Computed values

[HSE06+D3(BJ)] monoclinic Bi5SbSe3Te6 [Cm, No. 8]: computed band gap = 0.7 eV
[GGA-PBEsol] orthorhombic TbIr2B2 [Fddd, No. 70]: computed band gap = 0.0 eV
[HSE] orthorhombic ordered ZnP0.5As1.5 [Cmc2_1, No. 36]: computed band gap = 0.9 eV
[HSE06+D3(BJ)] orthorhombic WSSe [Pmma, No. 51], ultrathin sheet, 4 layers: computed band gap = 1.6 eV; vs observed: WSSe (P3m1): optical gap = 1.9 eV (film, 1 layer, 0 K, photoluminescence)